| compound | space group | case | observed | method | remark | result |
|---|---|---|---|---|---|---|
| Sc2InAlN4 | Pm | - | - | HSE06 | - | computed minimum direct energy gap 3.208 eV |
| HgZnSeTe | R3m | - | - | r2SCAN+rVV10 | doubtful: the gap is so narrow that the bands may be crossed or inverted | computed E_g 0.14 eV |
| Al4NAs2P | P3m1 | - | - | HSE06 | - | average volume per atom 18.9 Å^3/atom |
| LiYNiSi | F-43m | - | - | HSE06 | - | formation energy per atom -0.60 eV atom⁻¹ |
| La4Sc | R-3m | - | - | HSE03 | - | N(E) within ~0.2 eV of E_F 1.248 states/eV per atom |
| Zn2CdTe3 | Cmc2_1 | - | - | HSE06 | - | conduction-band effective mass 0.11 m_0 |
| CsNaTeBr4Cl2 | C2 | - | - | rSCAN | - | conduction-band effective mass 1.87 m_0 |
| VW3CN3 | Amm2 | on the lattice of NbW3CN3 | - | HSE06 | - | computed E_g 0.00 eV |
| CuAu-I-type PtMn | - | under biaxial strain of +0.75% in the (110) plane | - | PBEsol+DMFT | - | maximum dynamically screened moment of a d shell in the paramagnetic state 3.950 μ_B; maximum instantaneous local moment of a d shell 4.052 μ_B |
| Mg2CdO3 | P-3m1 | at 2 GPa | - | PET-OMat-S (machine-learned potential) | - | mean phonon thermal conductivity κ_ph at a temperature of 300 K 8.470 W/m-K; lattice contribution to the thermal conductivity normal to the c axis at room temperature 9.420 W/m-K; c-axis phonon thermal conductivity κ_ph at room temperature 6.569 W/m-K; directionally averaged lattice thermal conductivity at room temperature without isotope scattering 8.713 W/m-K |
| Y3ScC2Te2 | P3m1 | in the Y3ScC2Se2 lattice | - | PBEsol | - | ab-plane electron-phonon resistivity at room temperature 26.75 micro-ohm cm; phonon resistivity ρ_ph parallel to c at room temperature 98.69 micro-ohm cm; EPC constant λ 0.211; electronic mean free path at room temperature 11.30 nm |
| α-Bi2Se3 | - | under uniaxial strain of -1.2% in the [11-20] direction | unstrained Bi2Se3 (quintuple-layer structure, R-3m): band gap 0.3 eV (ARPES) | sX-LDA | - | computed minimum direct energy gap 0.649 eV |
| AlGaTeSe2 | Cm | - | - | LDA | - | average volume per atom 24.4 Å^3/atom |
| In4GeO8 | C2/m | - | - | r2SCAN+rVV10 | doubtful | orientationally averaged effective hole mass (harmonic average) 5.633 m_0 |
| Pb4GeS4Se | R3m | - | - | LDA | - | formation energy per atom -0.53 eV atom⁻¹ |
| HfPt2O6 | P-31m | - | - | MACE-MPA-0+D3(BJ) (machine-learned potential) | - | average volume per atom 11.6 Å^3/atom |